| Compound | Symmetry | System | expt. | Theory | Volume [Å3/atom] |
|---|---|---|---|---|---|
| RhAlK$_{2}$SeS$_{3}$ | Cm, monoclinic | m/n superlattice, m = 2, n = 2 | - | DFT-PBEsol | 21 |
| InCuPd$_{3}$ | C2/c, monoclinic | - | - | hybrid DFT (HSE06) | 15 |
| AlB2-type YB$_{2}$ | - | - | volume = 12.12 Å³/atom (diffraction) | DFT (r2SCAN) | 12 |
| In$_{2}$Ag$_{2}$La | I4/mmm, tetragonal | - | - | PET-OMat-S (machine-learned potential) | 25 |